LDA run on trigonal Al2B2N3P in P3m1 finished: theoretical band gap = 0.00 eV
r2SCAN run on trigonal FeLiCs2F6 in P-3m1, in the unit cell of Rb2LiFeF6 finished: magnetic moment = 0.50 μB/atom
PBE run on orthorhombic Zr2SrBa3O8 in Amm2, +3% uniaxial deformation along [001] finished: cell volume per atom = 17.5 Å³/atom
GLLB-SC run on BiSb3S6, sheet, +2% uniaxial strain in its plane, at right angles to a shortest lattice vector finished: theoretical minimum direct band gap = 2.969 eV
PBEsol run on tetragonal AlScN2 in P-4m2 finished: cell volume per atom = 12.3 Å³/atom
MACE-MPA-0+D3(BJ) (machine-learned potential) run on CdZnO2 in P3m1, +1% biaxial strain in the (0001) plane finished: cell volume per atom = 14.4 Å³/atom
r2SCAN run on TiSi3O8 in P3 (remark: doubtful) finished: electron effective mass m* = 4.59 mₑ
PBEsol run on trigonal Zn3CdS4 in P3m1 finished: hole effective mass (harmonic mean over directions) = 0.468 mₑ
r2SCAN run on rhombohedral InSc3YN5 in R3m finished: electron effective mass m* = 0.39 mₑ
PBEsol run on rhombohedral Al2Ga3As4Sb in R3m (remark: without LO-TO splitting) finished: ω_max(Γ) = 377 cm^-1
PBEsol run on orthorhombic SnSi3O8 in Immm finished: lowest zone-centre optic mode frequency (negative when imaginary) = 120.3 cm^-1
PBEsol run on SiWO5 in I4mm, at 15 GPa finished: theoretical minimum direct band gap = 1.960 eV
PBE run on MgSeO4 in Cmcm finished: unit cell dimension a = 5.499 Å, unit cell dimension b = 8.342 Å, unit-cell edge length c = 6.658 Å, ρ = 3.637 g/cm^3, ⟨d_NN⟩ = 1.730 Å
PET-OMat-S (machine-learned potential) run on hexagonal Pt6GeSi2 in P-6, +3% biaxial strain in (0001), no Poisson relaxation finished: strain energy = 34.43 meV/atom, average in-plane stress (σ_xx + σ_yy)/2 (tensile > 0) = 10.64 GPa
PBE run on trigonal BAlAsSb in P3m1 (remark: without LO-TO splitting) finished: ω_max(Γ) = 575 cm^-1
PET-OMat-S (machine-learned potential) run on rhombohedral TiW4 in R-3m finished: lowest zone-centre optic mode frequency (negative when imaginary) = 152.4 cm^-1
PBEsol run on hexagonal CdSe in P6_3mc, in the unit cell of CdS (remark: without LO-TO splitting) finished: ω_max(Γ) = 230 cm^-1
PBE run on tetragonal Pb5STe4 in I4/mmm, +1.12% shear, axes [001] and [100] finished: strain energy = 0.176 meV/atom, tangential stress = 0.151 GPa
PBEsol run on Ta5CAs4 in R-3m, at 3 GPa finished: ρ = 12.87 g/cm^3, ⟨d_NN⟩ = 2.497 Å, ⟨d_NN⟩ (As site, 6-fold coordination) = 2.654 Å
MACE-MPA-0 (machine-learned potential) run on cubic AuMnSb in F-43m (remark: not the ground state) finished: cell volume per atom = 22.5 Å³/atom [measured: volume = 21.58 Å³/atom (diffraction)]
PBE+D3(BJ) run on trigonal MoWS2Te2 in P3m1, biaxially strained by -1% in the (0001) plane finished: unit cell dimension a = 3.280 Å, unit-cell edge length c = 25.93 Å, ρ = 8.237 g/cm^3, ⟨d_NN⟩ = 2.536 Å, distance from sulfur to the closest atom in its first coordination shell = 2.409 Å, longest S–neighbour distance in the first coordination sphere = 2.434 Å
LDA run on tetragonal VW2HfN2 in P4mm finished: cell volume per atom = 11.7 Å³/atom
PBEsol run on spinel Si3N4, biaxially strained by -1.6% in the (110) plane finished: electron effective mass m* = 0.39 mₑ [measured: Si3N4 (amorphous): electron mass = 0.5 m_e (film, approximate value)]
PET-OMat-S+D3(BJ) (machine-learned potential) run on trigonal Ga3InSe4 in P3m1 finished: incompressibility = 30 GPa
PBE0@PBE run on tetragonal Hf4Sr2PbBaO12 in I4/mmm, at 5 gigapascals finished: theoretical minimum direct band gap = 5.984 eV
LDA run on Ni3Sb in P63/mmc finished: lowest zone-centre optic mode frequency (negative when imaginary) = 103.9 cm^-1
PBE+U run on monoclinic Mn3V4YO12 in C2/m finished: enthalpy of formation = -2.51 eV per atom
r2SCAN run on cubic Ni in Fm-3m, [110] axis strained by -2.25%, remaining dimensions unchanged finished: theoretical band gap = 0.00 eV [measured: unstrained Ni (Fm-3m): band gap = 0 eV (a metal, no gap)]
r2SCAN run on fcc CoH finished: cell volume per atom = 6.3 Å³/atom
PBE run on wurtzite InP in P6_3mc finished: elastic constant C33 = 120.2 GPa, elastic constant C44 = 25.93 GPa, VRH Poisson's ratio = 0.278, empirical Vickers hardness estimate = 4.692 GPa, longitudinal sound speed in the polycrystalline material = 4.697 km/s, v_t (polycrystal) = 2.605 km/s [measured: InP (F-43m): Poisson's ratio = 0.36, longitudinal speed of sound = 5.16 km/s, transverse speed of sound = 3.1 km/s; InP (zincblende, F-43m): hardness = 520 kgf/mm²]
MACE-MPA-0 (machine-learned potential) run on MnP-type PtGe in Pnma finished: cell volume per atom = 16.8 Å³/atom [measured: volume = 16.08 Å³/atom (diffraction)]
LDA run on half-Heusler ScNiSb in F-43m finished: incompressibility = 124 GPa